{"compound": "AlLaO₃", "space_group": "Imma", "method": "DFT-PBEsol", "volume [A^3/atom]": 10.8, "lab value": "AlLaO3 (Pm-3m): volume 11.11 Å³/atom (diffraction)"}
{"compound": "orthorhombic ZnSiN₂", "system": "-0.75% [100] uniaxial strain", "method": "DFT-PBEsol", "volume [A^3/atom]": 10.2}
{"compound": "SnC", "space_group": "P6₃mc", "method": "DFT-PBE", "volume [A^3/atom]": 16.8}
{"compound": "WMo₃S₈", "space_group": "Imm2", "method": "r²SCAN+D3(BJ)", "volume [A^3/atom]": 17.9}
{"compound": "MnCo3PtNi3", "space_group": "P-4m2", "method": "DFT-PBEsol", "volume [A^3/atom]": 11.2}
{"compound": "GaIn₃Sb₄", "space_group": "P4̄3m", "method": "MACE-MPA-0+D3(BJ) (machine-learned potential)", "volume [A^3/atom]": 33.1}
{"compound": "GaIn₃TeSe₃", "space_group": "Pm", "system": "-1.5% equibiaxial strain in (001)", "method": "PET-MAD-S 1.6+D3(BJ) (machine-learned potential)", "volume [A^3/atom]": 28.9}
{"compound": "Zn₂CdS₃", "space_group": "P3m1", "system": "-3.6% [11̄00] uniaxial strain", "method": "PET-OMat-S (machine-learned potential)", "volume [A^3/atom]": 21.8}
{"compound": "InRbCs₂F₆", "space_group": "Fm3̄m", "method": "PET-OMAD-S (machine-learned potential)", "volume [A^3/atom]": 21.0}
{"compound": "NbTaP₂", "space_group": "C2", "method": "DFT-PBE", "volume [A^3/atom]": 15.9}
{"compound": "CdB2I8", "space_group": "P-3m1", "method": "SevenNet-l3i5+D3(BJ) (machine-learned potential)", "remark": "doubtful: it relaxed to a cell whose proportions differ from the given one's by over 8%", "volume [A^3/atom]": 39.0}
{"compound": "GaInSc₂O₆", "space_group": "Cm", "system": "-1.5% [010] uniaxial strain", "method": "MACE-MPA-0 (machine-learned potential)", "volume [A^3/atom]": 12.2}
{"compound": "SbGaS₂Te", "space_group": "Imm2", "system": "at 1 GPa", "method": "PET-OMAD-S (machine-learned potential)", "volume [A^3/atom]": 27.9}
{"compound": "Al₆GaAs₆Sb", "space_group": "R3m", "system": "-1.5% equibiaxial strain in (0001)", "method": "PET-OMat-S+D3(BJ) (machine-learned potential)", "volume [A^3/atom]": 23.1}
{"compound": "TiZrO₄", "space_group": "C2/m", "method": "DFT-PBEsol", "volume [A^3/atom]": 13.3}
{"compound": "TaTiSi₂", "space_group": "Pmm2", "method": "DFT-r2SCAN", "volume [A^3/atom]": 15.3}
{"compound": "FeSi", "space_group": "Pm3̄m", "method": "RPBE", "volume [A^3/atom]": 10.7}
{"compound": "InCo₆TlO₈", "space_group": "I4/m", "method": "PBE+U", "volume [A^3/atom]": 13.1}
{"compound": "SiO₂", "space_group": "P6₂22", "system": "+1.6% equibiaxial strain in (101̄0)", "method": "DFT-PBE", "volume [A^3/atom]": 14.2, "lab value": "unstrained SiO2 (P6222): volume 13.23 Å³/atom (diffraction)"}
{"compound": "TiSiS2", "space_group": "Pmm2", "method": "DFT (LDA)", "volume [A^3/atom]": 16.2}
{"compound": "B2 NiSi", "space_group": "Pm-3m", "method": "SevenNet-l3i5 (machine-learned potential)", "volume [A^3/atom]": 11.3, "lab value": "NiSi (Pnma): volume 12.15 Å³/atom (diffraction)"}
{"compound": "ZrSi3CGe3", "space_group": "R3m", "method": "DFT-r2SCAN", "volume [A^3/atom]": 18.8}
{"compound": "TiHfY₂O₇", "space_group": "C2/m", "system": "C2/m-type order, 100% pairs of dissimilar atoms", "method": "MACE-MPA-0 (machine-learned potential)", "volume [A^3/atom]": 15.9}
{"compound": "GaAlAs₂", "space_group": "P4̄m2", "system": "+0.8% equibiaxial strain in (001)", "method": "GFN1-xTB (tight binding)", "volume [A^3/atom]": 23.0}